DFT results

Formula & Symmetry & System & Method & Remark & Result & expt. \\
\hline
TaW$_2$ & Fmmm & +0.75% (001) biaxial strain & DFT-PBE & - & density of states within about 0.2 eV of the Fermi level 0.467 states/eV per atom; mean Fermi velocity 7.321 10⁵ m/s; energy relative to the unstrained cell 2.320 meV/atom; mean in-plane stress, positive in tension 2.930 GPa & - \\
fluorite titanium dioxide & Fm-3m & 6 GPa & Buckingham (force field) & - & volume 9 Å³ per atom & TiO2 (P42/mnm) at ambient pressure: volume 10.41 Å³/atom (diffraction) \\
copper gallium sulfide & P3m1 & -1% (10-10) biaxial strain & PET-OMAD-S (machine-learned potential) & - & energy relative to the unstrained cell 1.293 meV/atom; mean in-plane stress, positive in tension -1.168 GPa & - \\
magnesium orthosilicate & P-3m1 & 7.5 GPa & DFT-PBE & - & enthalpy relative to the Pnma structure 65.78 meV/atom & - \\
L10 iron palladium & P4/mmm & - & DFT-PBE & without LO-TO splitting & highest zone-center phonon 241 cm⁻¹ & - \\
NaBiHf$_2$O$_6$ & R3 & - & DFT-HSE06 & - & computed smallest direct gap 4.498 eV & - \\
PdCoO$_2$ delafossite & - & uniaxial strain ∥ [11-20]: -0.5% & PW91 & doubtful & density of states within about 0.2 eV of the Fermi level 0.186 states/eV per atom & - \\
SnMgO$_2$ & - & 2D sheet, at the lattice parameters of SnCdO$_2$ & DFT-PBEsol & doubtful & ionization energy 4.2 eV & - \\
FeCoAgPb & F-43m & - & DFT-r2SCAN & - & magnetic moment 1.2 μB per atom & - \\
Ta2HfN3 & P-6m2 & - & LDA (VWN) & - & density of states within about 0.4 eV of the Fermi level 0.356 states/eV per atom & - \\
praseodymium oxybromide & P4/nmm & - & DFT-PBE & doubtful: the run may have ended in a false, metastable or unconverged electronic or spin state & computed band gap 0.0 eV & - \\
Ca$_2$V$_{12}$As$_4$P$_3$ & P-6 & - & DFT-PBE & - & lattice constant a 10.26 Å; lattice constant c 3.406 Å & - \\